Calculated properties

HfAg in P4/nmm | Ziman's formula (on r2SCAN's electron-phonon coupling, with PBEsol's spin-orbit correction) | phonon-limited TCR at room temperature (r2SCAN, including any SOC correction) 0.349 % per K
FeSi-type RuSi in P2_13, share: 10 | HSE06 with 10% exact exchange | HSE06 bandgap (10% HF exchange) 0.40 eV [measured: band gap = 0.31 eV (activated resistivity)]